Computed values

r2SCAN+rVV10 gives La$_{4}$NiTe$_{3}$ (No. 65) a volume of 32.1 Å³/atom. r2SCAN predicts that LaY2InO (P4/mmm) has a volume of 23.4 Å³/atom. r2SCAN predicts that Fe2Pt8Au (C2/m) has a volume of 15.1 Å³/atom. r2SCAN predicts that Ti$_{3}$Co$_{2}$ (No. 123) has a volume of 14.1 Å³/atom. r2SCAN+rVV10 predicts that La2YBi3 (Immm) has a volume of 34.6 Å³/atom. r2SCAN+rVV10 gives Ba$_{2}$MnS$_{3}$ (No. 63) a volume of 29.2 Å³/atom. Experimentally, Ba2MnS3 (Pnma) has a volume of 26.93 Å³/atom (diffraction). r2SCAN gives Sr2ScTeO6 (R-3) a volume of 13.5 Å³/atom. r2SCAN gives Na$_{3}$Ga(PO$_{4}$)$_{2}$ (No. 2) a volume of 12.1 Å³/atom. As measured, it has a volume of 12.20 Å³/atom (293 K, diffraction). r2SCAN+rVV10 predicts that C12H36GaI3O6S6 (R-3) has a volume of 11.4 Å³/atom. r2SCAN gives BaRhZn$_{2}$In (No. 123) a volume of 24.7 Å³/atom. r2SCAN predicts that Sc$_{2}$NiPt$_{2}$ (No. 71) has a volume of 17.3 Å³/atom. r2SCAN gives Bi$_{2}$CrO$_{6}$ (No. 41) a volume of 13.8 Å³/atom. r2SCAN gives HfMnB4 (Pbam) a volume of 8.8 Å³/atom. r2SCAN gives La$_{2}$Pd$_{4}$ZnSi$_{3}$ (No. 115) a volume of 18.6 Å³/atom. r2SCAN gives La7Pd17P12 (C2/m) a volume of 17.8 Å³/atom. In the lab, it shows a volume of 17.54 Å³/atom (diffraction). r2SCAN gives MgAuP (P3m1) a volume of 20.1 Å³/atom. r2SCAN+rVV10 gives Y$_{8}$GeP$_{3}$Te$_{3}$ (No. 166) a volume of 27.0 Å³/atom. r2SCAN+rVV10 gives Tl$_{2}$In$_{3}$Br$_{5}$ (No. 12) a volume of 35.5 Å³/atom. r2SCAN+rVV10 gives BaSrGeSe4 (P21/m) a volume of 29.5 Å³/atom. r2SCAN predicts that VCoNiIr (No. 47) has a volume of 12.0 Å³/atom. r2SCAN gives Ba2TiIrO6 (Fm-3m) a volume of 12.8 Å³/atom. r2SCAN predicts that TlTcF6 (R-3m) has a volume of 16.0 Å³/atom. r2SCAN predicts that Pt$_{4}$In (No. 87) has a volume of 16.1 Å³/atom. r2SCAN predicts that LaHgO2Br (P21/m) has a volume of 20.5 Å³/atom.